Compound & Space group & System & experiment & Theory & Remark & Result \\
\hline
cubic MnAu$_{2}$Ga & Fm$\bar{3}$m, No. 225 & - & - & HISS & - & computed energy band gap 0.00 eV \\
orthorhombic Cs$_{2}$HgBr & Cmcm, No. 63 & - & - & HISS & - & cell volume per atom 52.0 Å3/atom \\
Ba2ZnPb & Fm-3m & - & - & DFT-HSE06 & - & bulk modulus 24 GPa \\
pyrochlore Lu2Ti2O7 & Fd-3m & +1% uniaxial strain along [001], other dimensions held & - & DFT-r2SCAN & - & lowest Γ-point phonon frequency excluding acoustic modes (imaginary reported as negative) -29.97 cm⁻¹; mean clamped-ion dielectric constant 5.477; n$_{∞}$ (orientational average) 2.340; optical anisotropy Δn (n$_{e}$ − n$_{o}$) 0.009 \\
tetragonal SrMgCd$_{5}$ & I$\bar{4}$m2, No. 119 & - & - & DFT-r2SCAN & - & crystallographic density D$_{x}$ 6.739 g/cm³; mean NN distance 2.959 Å; length of lattice vector a 7.584 Å; cell length c 5.776 Å; average distance from the Cd site to its first coordination shell 3.156 Å \\
tetragonal TiCuAl$_{2}$ & I$\bar{4}$m2, No. 119 & - & - & DFT-PBEsol & - & lowest Γ-point phonon frequency excluding acoustic modes (imaginary reported as negative) 165.8 cm⁻¹; e-ph resistivity at 300 K (I ∥ ab) 38.00 μΩ cm; phonon-limited electrical resistivity ρ$_{c}$ at 300 K 27.64 μΩ cm; e-ph coupling constant 0.654; electronic mean free path at T = 300 K 3.253 nm \\
famatinite Cu3SbS4 & I-42m & -2% uniaxial strain along [100] & Cu3SbS4 (I-42m): highest zone-centre phonon 344 cm⁻¹ (film, Raman) & DFT-r2SCAN & without LO-TO splitting & highest optical phonon frequency at Γ 319 cm⁻¹ \\
tetragonal HfNi & P4/nmm, No. 129 & - & - & WC & - & average DOS within approximately ±0.2 eV of the Fermi level 1.169 states/eV per atom; mean magnitude of the group velocity on the Fermi surface 2.012 10⁵ m/s \\